Simulation summary

GGA-PBEsol run on Hg5Se2Te3 (R3m), on the lattice of Cd5Se2Te3 (remark: without LO-TO splitting) finished: highest phonon wavenumber at q = 0 (without LO–TO splitting) = 168 cm⁻¹
r²SCAN+SOC run on orthorhombic MoTaSi (Fmmm) finished: E_f = -0.44 eV per atom
MS0 run on trigonal Zn5CdS4Se2 (P3m1) (remark: doubtful: the cell isn't fully relaxed) finished: electron band mass = 0.16 m_0
r²SCAN run on FePtNi10 (C2/m) finished: mean density of states in a window of roughly ±0.4 eV centred on EF = 0.950 states/eV per atom, spin polarisation near the Fermi level = -69.69 %, largest local spin magnetic moment μ_spin = 3.247 Bohr magnetons
GGA-PBEsol run on ZnIn2S2Se2 (P1), at 2 GPa finished: calculated band gap Eg = 1.13 eV
GGA-PBEsol run on AgCuZnSiSe4 (I-4) finished: K0 = 68 GPa
vdW-DF2 run on Ta3W5 (Im-3m) finished: lowest Γ-point phonon frequency excluding acoustic modes (imaginary reported as negative) = 129.4 cm⁻¹
r²SCAN run on tetragonal Zn4Pt3Pd (P4/mmm) finished: cell volume per atom = 14.1 A^3/atom
r²SCAN-L run on monoclinic Sr4GeTeI2 (P2/m), +3% axial strain in the [100] direction finished: calculated band gap Eg = 0.32 eV
r²SCAN run on tetragonal GaAgMg2Ba (I4mm) finished: ρ = 4.597 g/cc, mean distance to the closest neighbouring atom = 2.913 Å, lattice parameter a = 4.770 Å, lattice parameter c = 11.54 Å, average nearest-neighbor distance at the 5-coordinate Ag site = 2.849 Å
GGA-PBEsol run on rhombohedral CaB2HfO6 (R-3c), -3.6% isotropic strain within the (0001) plane finished: calculated minimum vertical band gap = 4.950 eV
GGA-PBEsol run on trigonal IrAgK2Cl6 (P-3m1), +0.5% axial strain in the [1-100] direction finished: cell volume per atom = 27.0 A^3/atom
GGA-PBEsol run on rhombohedral Sn2LaNaO6 (R3), at the lattice parameters of NaLaTi2O6 (remark: without LO-TO splitting) finished: highest phonon wavenumber at q = 0 (without LO–TO splitting) = 865 cm⁻¹
r²SCAN run on orthorhombic CoMn (Pmmn), at the lattice parameters of MnIr finished: net magnetization = 0.76 μB per atom
PET-MAD-S 1.6 (machine-learned potential) run on FrNa2AsTe4 (I-42m) finished: cell volume per atom = 40.8 A^3/atom
GGA-PBEsol run on cubic Pb6SiO8 (F-43m) finished: imaginary part of the refractive index at 193 nm = 1.480, direction-averaged n(0) = 2.303, extraordinary minus ordinary refractive index = 0.000
HSE06+D3(BJ) run on tetragonal BiLiOSe (P4/nmm) finished: cell volume per atom = 16.7 A^3/atom
GGA-PBEsol run on Lu2In3Ga3N8 (P3m1) finished: elastic stiffness coefficient c13 = 99.81 GPa, elastic stiffness coefficient c33 = 256.2 GPa, elastic stiffness coefficient c44 = 42.13 GPa, Hill-averaged Poisson ratio = 0.331, vL (polycrystal) = 5.419 km s⁻¹, polycrystalline shear wave velocity = 2.723 km s⁻¹
OFR2 run on rhombohedral Hf3Ge3N8 (R-3m), under biaxial strain of +3% in the (11-20) plane, other dimensions fixed finished: calculated band gap Eg = 1.30 eV
r²SCAN run on tetragonal Ga2FeTe4 (P-42m), -3.6% [001] uniaxial strain, lateral dimensions fixed (remark: not the ground state) finished: largest local spin magnetic moment μ_spin = 3.378 Bohr magnetons
OFR2 run on tetragonal Pd2YGe2 (I4/mmm) finished: mean density of states in a window of roughly ±0.2 eV centred on EF = 0.516 states/eV per atom
SevenNet-l3i5 (machine-learned potential) run on monoclinic ScSb2Se4Br (C2/m) finished: K0 = 21 GPa
rVV10 run on Cr3Si-type V3Ge, -1.5% axial strain in the [001] direction finished: mean density of states in a window of roughly ±0.2 eV centred on EF = 1.525 states/eV per atom, strain energy Es = 1.480 meV atom⁻¹, uniaxial stress (tension positive) = -2.644 GPa
GGA-PBEsol run on GaAlInB2N5 (Cm) finished: lowest Γ-point phonon frequency excluding acoustic modes (imaginary reported as negative) = 116.3 cm⁻¹, direction-averaged optical dielectric constant = 5.960, direction-averaged n(0) = 2.441
r²SCAN run on tetragonal CaEu4Ba (P4/mmm) finished: polycrystalline shear wave velocity = 1.269 km s⁻¹, Debye temperature from elastic constants = 116.3 K
PET-OMAD-S (machine-learned potential) run on rhombohedral Zn4CdTe5 (R3m) finished: K0 = 46 GPa
HSE run on trigonal Sn2Cu2Co (P3m1), pressurized to 16 GPa finished: cell volume per atom = 14.6 A^3/atom
r²SCAN run on wurtzite AlAs, pressurized to 1 GPa finished: cell volume per atom = 22.6 A^3/atom [lab value: AlAs (F-43m) at ambient pressure: volume 22.67 Å³/atom (diffraction)]
M11 run on SrCaCdAsSb (Cmc21), +1% uniaxial strain along [100] finished: calculated minimum vertical band gap = 5.316 eV
vdW-DF2 run on monoclinic PbBa2GeO6 (P21) finished: electron band mass = 0.55 m_0
HSE run on tetragonal GeSiC2 (P-4m2), +1.2% isotropic strain within the (001) plane finished: calculated minimum vertical band gap = 2.603 eV
r²SCAN run on rhombohedral Ga7P2As4Sb (R3m) finished: cell volume per atom = 22.8 A^3/atom